Within r²SCAN, Cs2Ta3ReO12 (P4332) is found to have a bulk modulus of 124 GPa.
Within r2SCAN+rVV10, Ba3Ir2O9 (R-3c) is found to have a bulk modulus of 87 GPa.
the lead oxide Pb12O17 (P-1, triclinic) was studied in r²SCAN, where its bulk modulus equals 65 GPa.
the Sc-Zr-Bi compound ScZrBi2 (Pmma, orthorhombic) was studied in r2SCAN+rVV10, where its bulk modulus equals 76 GPa.
Within r²SCAN, KNb2O5 (Cmmm) is found to have a bulk modulus of 194 GPa.
Within r2SCAN+rVV10, Mg4ZnS5 (I4/m) is found to have a bulk modulus of 85 GPa.
the barium tungsten boride BaW4B4 (I-42m, tetragonal) was studied in r²SCAN, where its bulk modulus equals 55 GPa.
zinc-blende manganese telluride was studied in r2SCAN+rVV10, where its bulk modulus equals 42 GPa. Experiment gives MnTe (F-43m) a bulk modulus of 37 GPa (film, from Brillouin-scattering elastic constants).
the lead manganese oxide Pb2Mn5O12 (P-1, triclinic) was studied in r2SCAN+rVV10, where its bulk modulus equals 74 GPa.
TlDy15O23(O2) (P1, triclinic) was studied in r²SCAN, where its bulk modulus equals 149 GPa.
K3Y3AgMg4GaSe3S9 (P3, trigonal) was studied in r²SCAN, where its bulk modulus equals 50 GPa.
Within r²SCAN, La2UO6 (Cc) is found to have a bulk modulus of 82 GPa.
Within r2SCAN+rVV10, monoclinic zinc tungstate is found to have a bulk modulus of 169 GPa. As measured, it has a bulk modulus of 153 GPa (ultrasonic velocities).
ZrGa2 (P63/mmc) was studied in r²SCAN, where its bulk modulus equals 122 GPa.
Within r2SCAN+rVV10, TlInSe2 (thallium indium diselenide) (R-3m, rhombohedral) is found to have a bulk modulus of 49 GPa.
Within r²SCAN, CsSm2AgSe4 (Cmcm) is found to have a bulk modulus of 44 GPa.